We ran HSE06 hybrid DFT on 2H-WTe2 [P63/mmc] (+2.4% biaxial strain in the (0001) plane, other dimensions held) and found that its calculated band gap is 1.0 eV. Experimentally, WTe2 (1T' monolayer, Pmn21) has a band gap of 0.06 eV (monolayer, film, doped, ARPES).